PET-OMAD-S (machine-learned potential) run on Cd3Hg2Se5 (Imm2) finished: mean atomic volume = 28.4 Å³ per atom
HSE06+D3(BJ) run on C₂H₈ClNOSn (No. 2) finished: computed E_g (direct) = 4.889 eV
r2SCAN run on CdMnO₃ (No. 140) (remark: not the ground state) finished: mean atomic volume = 10.3 Å³ per atom
PET-OMat-S (machine-learned potential) run on Li₂CaAsP (No. 8) finished: heat of formation = -0.83 eV/atom
HSE06+D3 run on C8H6Se2 (P21/c), at 1 GPa finished: ρ = 2.320 g/cm^3, average nearest-neighbour interatomic distance = 1.213 Å, shortest Se–neighbor distance in the first coordination shell = 1.848 Å, longest Se bond length in the first coordination shell = 1.871 Å, ΔV/V_0 = -8.213 %
r2SCAN run on Mo₂IrAg₂Pt₃ (No. 25), -3% uniaxial deformation along [001], cell otherwise fixed finished: average nearest-neighbour interatomic distance = 2.749 Å, shortest Pt–neighbor distance in the first coordination shell = 2.753 Å, longest Pt bond length in the first coordination shell = 2.802 Å
SOGGA run on Au₅Ag₄Sb (No. 156), pressure: 4 GPa finished: mean atomic volume = 18.9 Å³ per atom
PET-OMat-S (machine-learned potential) run on Y₂BiSe (No. 227) finished: lowest optical phonon frequency at Γ (imaginary shown as negative) = 31.60 cm⁻¹
r2SCAN run on SrMgAg₂In₂ (No. 164), (0001) in-plane biaxial strain of +1% finished: lattice strain perpendicular to the (0001) planes = -0.537 %
HSE06 run on Ba2MgS2Br2 (I4/mmm), +1.2% biaxial strain in the (001) plane finished: cell parameter a = 5.022 Å, cell parameter along the c axis = 16.54 Å, ρ = 4.164 g/cm^3, average nearest-neighbour interatomic distance = 2.835 Å, shortest Mg–neighbor distance in the first coordination shell = 2.511 Å, longest Mg bond length in the first coordination shell = 2.511 Å
HSE06 run on Ba2ZnAl (Imm2), -1.5% biaxial strain in the (100) plane finished: mean atomic volume = 32.5 Å³ per atom
r2SCAN run on ScTiHf₂Pd₁₂ (No. 139), uniaxial strain ∥ [100]: -1.5% finished: mean atomic volume = 15.4 Å³ per atom
MN12-SX run on Cs₃SO₄F (No. 215) finished: computed band-gap energy = 5.54 eV
PBEsol run on ScTaCoSi₂ (No. 12), biaxially strained by +2% in the (010) plane, cell otherwise fixed finished: N(E) within ~0.2 eV of E_F = 0.711 states/eV per atom, ΔE vs. the undeformed cell = 14.14 meV atom⁻¹, average in-plane stress (σ_xx + σ_yy)/2 (tensile > 0) = 7.526 GPa
PBEsol run on CaCu₄P₂ (No. 65) finished: heat of formation = -0.45 eV/atom
r²SCAN-L run on Sc4GeTe3 (Cmmm), Immm order with 42% unlike pairs finished: N(E) within ~0.4 eV of E_F = 0.533 states/eV per atom
PET-OMat-S (machine-learned potential) run on PbSn₄Te₅ (No. 12) finished: K_0 = 38 GPa
optPBE-vdW run on RbBiSTe (No. 160) finished: lowest optical phonon frequency at Γ (imaginary shown as negative) = 47.45 cm⁻¹
PBEsol run on CrNi3 (Pmmm) finished: mean Fermi speed = 2.432 10⁵ m/s, spin polarization P close to the Fermi level = 4.38 %, maximum site-projected spin moment = 0.184 μ_B
r2SCAN run on rock-salt cobalt mononitride finished: magnetization M = 0.00 Bohr magnetons per atom
PBEsol run on TaMo₃O₈ (No. 148), in the TaRu₃O₈ lattice (remark: doubtful: the result may have an error that comes from the set-up or the analysis) finished: maximum site-projected spin moment = 1.199 μ_B
LDA run on CoPd₅ (No. 155), (0001) in-plane biaxial strain of -1% finished: N(E) within ~0.2 eV of E_F = 1.370 states/eV per atom, spin polarization P close to the Fermi level = -58.81 %, maximum site-projected spin moment = 2.088 μ_B
r2SCAN run on InAl2 (P-3m1), -3% biaxial strain in the (0001) plane finished: lowest optical phonon frequency at Γ (imaginary shown as negative) = 39.76 cm⁻¹
PET-OMAD-S (machine-learned potential) run on ordered Hg₀.₂₅Zn₀.₇₅S (No. 38), Imm2 atomic arrangement finished: heat of formation = -0.65 eV/atom
r2SCAN run on Ti₇C₂N₅ (No. 12), pressure: 4 GPa finished: mean atomic volume = 9.6 Å³ per atom
PET-OMat-S (machine-learned potential) run on PdNi₁₂Ag₃ (No. 123) (remark: without LO-TO splitting) finished: highest optical phonon frequency at Γ = 260 cm⁻¹
r2SCAN run on Bi₂AsTe (No. 166) finished: cell parameter a = 4.515 Å, cell parameter along the c axis = 20.48 Å, ρ = 8.551 g/cm^3, average nearest-neighbour interatomic distance = 3.063 Å
PET-OMat-S (machine-learned potential) run on AlPt₂Cu₅ (No. 12) finished: mean atomic volume = 13.2 Å³ per atom
LDA run on antimony pentachloride (No. 14), pressure: 4 GPa finished: mean atomic volume = 21.6 Å³ per atom; vs experiment: SbCl5 (P21/c) at ambient pressure: volume = 27.27 Å³/atom (diffraction)
HSE06 run on ordered Sr₅N₂Se₀.₅S₁.₅ (No. 1) finished: mean atomic volume = 25.4 Å³ per atom
r2SCAN run on Pt₈Al (No. 139) finished: N(E) within ~0.2 eV of E_F = 0.861 states/eV per atom
r²SCAN-L run on AgAuNiSn (No. 156), pressure: 10 GPa (remark: doubtful) finished: mean Fermi speed = 5.986 10⁵ m/s